Calculated properties

nickel monosilicide, (001)-oriented film, thickness ~8 Å, Ge replacing the outermost Si atoms
functional: DFT-r2SCAN
remark: doubtful
mean density of states in a window of roughly ±0.2 eV centred on E_F: 0.370 states/eV per atom

HZO [P-4m2], neutral native oxygen interstitial (O_i), 48-site supercell
functional: WC
theoretical largest energy gap near the Fermi level: 4.155 eV
theoretical HOMO-LUMO gap: 4.155 eV

TaCsTe3 [P6_3/mmc], (10-10) face, thickness t = 20.7 Å
functional: DFT-PBEsol
nearest-neighbor distance averaged over all atoms: 2.988 Å
separation of the film's two opposite outermost atomic planes: 18.33 Å
minimum atomic pair distance r_min: 2.766 Å

Pb, (001) film, about 7 Å thick, with Ge for the outermost Pb
functional: DFT-PBEsol
remark: doubtful
mean density of states in a window of roughly ±0.2 eV centred on E_F: 0.450 states/eV per atom

ε-SnCu3 [Pmmn], (100) face, thickness t = 8.5 Å
functional: DFT-PBEsol
vacuum work function: 4.66 eV

Ga2In2S3Se [P3m1], neutral missing indium atom (v_In) (next to 1 Ga and 3 S), 32-site supercell
functional: vdW-DF-cx
remark: doubtful
total spin magnetic moment of the cell: 0.343 Bohr magnetons
maximum local spin moment: 0.102 Bohr magnetons

CoSr2LiN2 [P4_2/mnm]
functional: DFT-PBE
cell parameter a: 5.387 Å
lattice parameter c: 7.365 Å
lab value: a = 5.424, c = 7.307 Å (single crystal, 293 K, single-crystal X-ray diffraction)

Si5Ge2C [P-42m]
functional: r2SCAN+rVV10
polycrystalline longitudinal elastic wave velocity v_l: 7.794 km s⁻¹
isotropic aggregate V_S: 4.698 km s⁻¹
elastic-constant Debye temperature T_D: 593.2 K

2H-gallium(III) arsenide, (11-20) face, thickness t = 12.2 Å
functional: DFT (LDA)
remark: doubtful: it includes the strain energy of another functional's geometry
specific surface energy: 0.69 J/m^2
lab value: GaAs (F-43m): surface energy = 0.73 J/m² (single crystal, (110) face, indentation bend fracture)

TiTaC2 [R-3m], (11-20) surface, 6.2 Å film
functional: DFT-PBEsol
specific surface energy: 3.84 J/m^2

Fe6Mn [C2/m], (100) face, thickness t = 4.4 Å
functional: BLYP
total magnetic moment per atom: 2.35 μB/atom

Cd8TeSe7 [P3m1]
functional: HSE03
remark: doubtful: it includes the strain energy of another functional's geometry
enthalpy of mixing ΔH_mix from the P63mc end members CdTe and CdSe: 5.969 meV/atom

CsRbAgInCl6 [F-43m]
functional: revPBE
elastic-constant Debye temperature T_D: 161.9 K

NiFeBeSi [F-43m], (110) face, thickness t = 7.6 Å
functional: DFT-PBEsol
remark: doubtful
vacuum work function: 5.13 eV

Ga2InAu2, (0001)-oriented film, film thickness ~13 Å, plane indexed on the ordered lattice, Sn replacing the outermost Ga atoms
functional: DFT (LDA)
theoretical E_gap: 0.00 eV

Co, (0001) film, about 12 Å thick
functional: DFT-PBEsol
vacuum work function: 5.09 eV

Cu2CdSn [P-6m2]
functional: MACE-MPA-0 (machine-learned potential)
softest optical mode frequency at q = 0 (negative if unstable): 88.64 1/cm

Mg4AsBr3Cl2 [P-62m]
functional: SCAN
theoretical E_gap: 2.65 eV

NiZrSi2 [Pmn2_1], (100) face, thickness t = 3.8 Å
functional: DFT-PBEsol
vacuum work function: 4.42 eV

SD-Li2PNO2, silicon on the phosphorus site (Si_P), 1 out of 6
functional: r2SCAN0
theoretical largest energy gap near the Fermi level: 6.136 eV
theoretical HOMO-LUMO gap: 1.586 eV
total spin magnetic moment of the cell: 1 Bohr magnetons
maximum local spin moment: 0.443 Bohr magnetons

Mg3SeO6 [R-3]
functional: DFT-PBEsol
electron effective mass: 0.50 m0

GaRu3 [P6_3/mmc]
functional: DFT-PBE
mean density of states in a window of roughly ±0.2 eV centred on E_F: 1.373 states/eV per atom
spin polarisation in the vicinity of the Fermi level: 15.22 %
maximum local spin moment: 0.240 Bohr magnetons

InAlAs2 [P1]
functional: DFT-r2SCAN
cell parameter a: 4.149 Å
length of lattice vector b: 6.822 Å
lattice parameter c: 11.00 Å

NiPdGe2 [Pmc2_1]
functional: DFT-r2SCAN
cell parameter a: 3.502 Å
length of lattice vector b: 6.071 Å
lattice parameter c: 5.535 Å
density: 8.759 g/cm³
nearest-neighbor distance averaged over all atoms: 2.396 Å
minimum atomic pair distance r_min: 2.370 Å